Simulation summary

HSE gives a neutral bismuth vacancy (V(Bi)) (site 2 of 2) in Ag2BiO3 (Pc, #7) (24-atom host supercell) a calculated widest gap near the Fermi level of 1.518 eV, a calculated gap between filled and empty levels of 0.227 eV, a net spin moment of the cell of 1 μB and a largest spin moment on one atom of 0.237 μB. Measurements on Ag2BiO3 (Pnn2) find an optical gap of 1.25 eV (roughly, at an unstated temperature, by spectroscopic ellipsometry, on a polycrystal). GGA-PBEsol gives GaAlP2 (Pmn21) a volume of 20 Å³ per atom. DFT-LDA gives an indium atom occupying a lead lattice site (In(Pb)) (5-fold site) in Pb2SO5 (C2/m, #12) (25% In substitution) a net spin moment of the cell of 0.919 μB and a largest spin moment on one atom of 0.262 μB. EAM (force field) gives MgAg2 (C2/m, #12) (remark: doubtful: it relaxed to a cell whose proportions differ from the given one's by over 8%) a volume of 19 Å³ per atom. DFT-LDA gives a free-standing 2D crystal of BiSbI2Br4 an ionization potential of 6.6 eV. GGA-PBEsol predicts that the (11-20) surface of CdSiCS (P3m1) (5.0 Å film) has a surface energy of 0.9 J/m². revTPSS predicts that Ge5SSe2Te2(010) surface (Cm, #8) (8.0 Å thin film) has an electron affinity of 4.2 eV. WC gives Al3NPAs(11-20) surface (P3m1, #156) (5.5 Å thin film) an electron affinity of 4.5 eV. GGA-PBE predicts that the (001) surface of GaCl2 (Pnna) (14.2 Å film) (remark: doubtful: it includes the strain energy of another functional's geometry) has a surface energy of 0.0 J/m². GGA-PBE predicts that B20 NiSi has a density of states within about 0.4 eV of the Fermi level of 0.389 states/eV per atom. PBE+D3(BJ) gives a free-standing 2D crystal of Hf3ZrS8 (P-3m1, #164) (2 ML) a hole mass (harmonic mean over directions) of 0.258 m_e. MACE-MPA-0+D3(BJ) (machine-learned potential) predicts that SiGeO4 (P6_3mc, #186) has a volume of 19 Å³ per atom. PET-MAD-S 1.6 (machine-learned potential) gives a neutral C vacancy in W2C (Pbcn) (24-atom cell, W-rich) a formation energy of 0.7 eV. PBE+D3(BJ) gives alpha-CsPbI3 (Pm-3m) a mean electron effective mass of 0.17 electron masses. GGA-PBEsol gives B3As2Sb(11-20) surface (P3m1, #156) (3.5 Å thin film) an electron affinity of 4.2 eV. PBE0 predicts that Sc4InAlN6 (C2/m, #12) has a calculated band gap of 2.7 eV. GGA-PBE predicts that a gallium atom occupying a silicon lattice site (Ga(Si)) in C54-TiSi2 (6.25% Ga substitution) has a density of states within about 0.4 eV of the Fermi level of 0.404 states/eV per atom. MACE-MPA-0 (machine-learned potential) gives a neutral tin vacancy (V(Sn)) in Heusler Ru2FeSn (32 atoms per supercell, pure elements as reference) a formation energy of 3.0 eV. GGA-PBEsol predicts that a (110)-oriented film of Fe (ca. 11 Å thick, outermost iron exchanged for rhodium) (remark: doubtful) has a density of states within about 0.2 eV of the Fermi level of 1.493 states/eV per atom, a spin polarisation near the Fermi level of 1.30 % and a largest spin moment on one atom of 1.612 μB. DFT-LDA gives a neutral Sc interstitial in Sc2InAlO6 (R3) (40-atom cell) (remark: doubtful) a net spin moment of the cell of 0.000 μB and a largest spin moment on one atom of 0.000 μB. r²SCAN predicts that Cu3VSe2S2 (Cmm2, #35) (remark: doubtful: it includes the strain energy of another functional's geometry) has an energy of mixing from Cu3VSe4 and Cu3VS4 in the P-43m structure of -2.364 meV/atom. GGA-PBEsol predicts that PdPtGe2 (Pmn2_1, #31) has a volume of 16 Å³ per atom. GGA-PBE gives VWMoSi6(100) surface (Fmm2, #42) (9.1 Å thin film) a surface energy of 2.2 J/m². vdW-DF-cx gives a (0001)-oriented film of Ti (around 12 Å in thickness) a work function of 4.6 eV.